Formula & Space group & Case & Theory & Remark & Elastic Debye temperature [K] & lab value \\
\hline
Al1 N2 Y1 & P3m1 & - & optB88-vdW & - & 429.4 & - \\
Mo1 Re1 & Pm-3m & - & PET-OMAD-S (machine-learned potential) & - & 325.1 & Mo0.5Re0.5 (alloy, β (bcc), Im-3m): Debye temperature = 320 K (calorimetric) \\
Ge3 Si4 Sn3 & Imm2 & - & MACE-MPA-0 (machine-learned potential) & - & 255.0 & - \\
NbW2Ta & P4mm & - & GGA-PBEsol & - & 332.5 & - \\
perovskite rubidium manganese fluoride & Pm-3m & - & r²SCAN & - & 375.0 & Debye temperature = 376.7 K (cubic perovskite, 300 K, from elastic constants, from Hill-average sound velocities, ultrasonic pulse) \\
C1 Ge1 S4 & I-4 & - & GGA-PBEsol & - & 350.9 & - \\
Mo1 N2 Ti1 & Pmm2 & - & r²SCAN & - & 892.3 & - \\
Ir1 Mn1 Sb1 & F-43m & keeping the NiMnSb lattice & GGA-PBEsol & - & 252.8 & - \\
SrZrO3 & Pnma & - & GGA-PBEsol & - & 550.4 & - \\
Al3 In1 N2 P2 & Pm & - & PET-OMat-S (machine-learned potential) & - & 512.8 & - \\
bcc iron & Im-3m & - & RPBE & - & 436.4 & Debye temperature = 460 K (calorimetric, fit at T near theta/2) \\
Hg1 S3 Se2 Zn4 & R3m & - & GGA-PBE & - & 232.9 & - \\
wurtzite CdTe & P63mc & - & GGA-PBEsol & - & 152.5 & CdTe (cubic, F-43m): Debye temperature = 162 K (300 K) \\
bct carbon & I4/mmm & - & GGA-PBE & - & 1996 & C (diamond): Debye temperature = 2230 K (mostly from low-temperature calorimetry) \\
lithium metathioborate & P3m1 & - & DFT-LDA & - & 422.2 & - \\
Sc3AlN4 & Pmmm & - & GGA-PBEsol & - & 927.0 & - \\
beta-cobalt & - & - & GGA-PBE & - & 499.8 & Debye temperature = 410 K (cubic) \\
Ca3MnO4 & P4/mmm & - & GGA-PBEsol & not the ground state & 627.2 & - \\
rock-salt MnTe & Fm-3m & on the lattice of CrTe & GGA-PBE & - & 245.8 & unstrained MnTe (hexagonal, P63/mmc): Debye temperature = 160 K \\
Al3 As2 In1 Sb2 & Amm2 & keeping the GaAl3Sb2As2 lattice & r²SCAN+D3(BJ) & - & 301.7 & - \\
anatase hafnia & - & - & MACE-MPA-0 (machine-learned potential) & - & 327.1 & HfO2 (P21/c): Debye temperature = 484 K (polycrystal, from elastic constants, from sonic-resonance elastic moduli) \\
Ga2PAs & P3m1 & - & GGA-PBE & - & 366.9 & - \\
N2 Ta1 Ti1 & Imm2 & - & GGA-PBE & - & 653.7 & - \\
Ni1 Pt1 Ru2 & P4/mmm & - & RPBE & - & 412.0 & - \\
Al2 Ga1 In1 Sb4 & Cm & - & PET-MAD-S 1.6 (machine-learned potential) & - & 239.1 & - \\
chromium disilicide & I4/mmm & - & r²SCAN & - & 880.0 & CrSi2 (P6222): Debye temperature = 793 K (single crystal, from elastic constants, from the single-crystal elastic constants of Nakamura) \\
Al1 B5 P6 & Cm & - & GFN1-xTB (tight binding) & - & 810.0 & - \\
Al1 Ga2 In1 Sb4 & Pmm2 & - & SevenNet-0 (machine-learned potential) & - & 180.0 & - \\
zinc metastannate & R32 & - & r²SCAN & - & 446.6 & - \\
NiN & F-43m & - & GGA-PBEsol & - & 347.6 & - \\
Al1 Ga3 N2 P2 & Cmm2 & - & MACE-MPA-0 (machine-learned potential) & - & 405.1 & - \\
rock-salt indium nitride & - & - & GGA-PBE & - & 482.8 & InN (P63mc): Debye temperature = 660 K (calorimetric, fit over narrow temperature range, heat capacity Debye fit) \\